r²SCAN gives Ir3Ca2As4 (space group P4mm) (uniaxial strain ε = +0.75% along [001]) (remark: doubtful) an average DOS within approximately ±0.2 eV of the Fermi level of 0.367 states/eV per atom.
r²SCAN gives NaBaCoH6 (space group F-43m) (+1.12% shear strain between [110] and [001]) an E_strain of -0.001 meV atom⁻¹ and a tangential stress of 0.132 GPa.
LDA predicts that C4H8N10O8 (space group P-1) has a calculated minimum vertical band gap of 2.686 eV.
PBEsol+DMFT gives FePdSe4 (space group P21/c) a long-time d-shell moment in the paramagnet (maximum over sites) of 0.327 μ_B, a largest instantaneous d-shell magnetic moment of 1.674 μ_B and a mass enhancement factor of 1.260.
r²SCAN+D3(BJ) predicts that C6Al2Cl10N2S4 (space group P-1) (remark: doubtful) has a m_e* of 2.13 m_0.
HSE gives NbCrSrBaO6 (space group F-43m) (magnetic moments reversed on every other (111) plane) a calculated electronic band gap of 3.98 eV.
r²SCAN predicts that ScB4Sb5 (space group I-4) has a harmonic mean of the directional hole effective masses of 0.423 m_0.
PET-MAD-S 1.6 (machine-learned potential) gives In3Cu (space group P63/mmc) a cell volume per atom of 22.5 A^3/atom.
rVV10 predicts that C10H5ClO3 (space group P-1) (at 2 GPa) (remark: doubtful) has a harmonic mean of the directional hole effective masses of 7.152 m_0.
PET-OMat-S+D3(BJ) (machine-learned potential) predicts that GaIn3Te2Se2 (space group R3m) (+2.4% biaxial strain parallel to (0001)) has a cell volume per atom of 31.7 A^3/atom.
r²SCAN+rVV10 gives TiHf2Se3Te3 (space group P3m1) a density of 7.003 g/cm3, a ⟨d_NN⟩ of 2.724 Å, an a-axis lattice constant of 3.791 Å, a length of lattice vector c of 19.52 Å and a ⟨d_NN⟩ (Hf site, 6-fold coordination) of 2.719 Å.
GGA-PBEsol predicts that Tl2MnSnTe4 (space group I-42m) (-1% biaxial strain in the (001) plane) has a cell volume per atom of 29.7 A^3/atom. Measurements on unstrained Tl2MnSnTe4 (I-42m) find a volume of 31.72 Å³/atom (175 K, diffraction).